PuGe$_2$ [P6/mmm] was studied in r2SCAN (remark: not the ground state; doubtful: the cell isn't fully relaxed), where its total magnetic moment per atom equals 1.86 Bohr magnetons per atom.
Within HSE06+D3, C$_4$Cl$_4$S$_3$ [P$\bar{1}$] (+1.5% biaxial strain in the (001) plane) is found to have a lattice parameter along the a axis of 7.992 Å, a b lattice parameter of 8.186 Å, a c-axis lattice parameter of 8.762 Å, a theoretical density of 1.865 g/cm³, a mean NN distance of 1.645 Å and a shortest center-to-vertex distance in the Cl coordination polyhedron of 1.682 Å.
Ga [R$\bar{3}$m] (-0.75% biaxial strain in the (0001) plane) was studied in BEEF-vdW, where its mean atomic volume equals 23.3 Å^3/atom. Experimentally, unstrained Ga (Cmcm) has a volume of 18.63 Å³/atom (220 K, diffraction).
MnGe [P6/mmm] (spins alternating (0001) planes) was studied in PBEsol, where its total magnetic moment per atom equals 0.00 Bohr magnetons per atom. When MnGe (B20, P213) is measured, the saturation moment per atom is 0.95 μB (in a saturating field, 5 K, approximate; field-induced technical saturation above about 13 T, helimagnet, magnetization curves).
Within HSE06+D3(BJ), C$_3$H$_6$N$_8$O$_6$ [P$\bar{1}$] (remark: without LO-TO splitting) is found to have a highest Γ-point phonon frequency of 3647 cm⁻¹.
Sr3Zn2Sn2 [Immm] was studied in SevenNet-0 (machine-learned potential), where its formation enthalpy equals -0.56 eV per atom.
Within PBEsol, Rb$_2$K$_2$CdBi$_2$ [R$\bar{3}$m] (+1% biaxial strain in the (10-10) plane) is found to have a calculated min. direct gap of 0.433 eV.
Within r²SCAN+D3(BJ), Ag$_6$AsPS$_6$ [R3] is found to have a conduction-band effective mass of 0.47 mₑ.
Within PET-OMAD-S (machine-learned potential), Mg$_2$InSbO$_6$ [R3] (+2% uniaxial strain along [0001], other dimensions held) is found to have a strain energy per atom of 3.265 meV atom⁻¹ and a uniaxial stress σ (positive in tension) of 4.596 GPa.
C$_6$H$_5$IN$_2$ [P$\bar{1}$] was studied in rVV10, where its mean atomic volume equals 13.1 Å^3/atom.
Cd$_3$Be$_2$Se$_4$Te [R3m] was studied in rMGGAC, where its calculated VBM–CBM gap equals 1.16 eV.
TiGa$_7$ [Fm$\bar{3}$m] (on the lattice of TiAl7) was studied in PBEsol, where its incompressibility equals 92 GPa.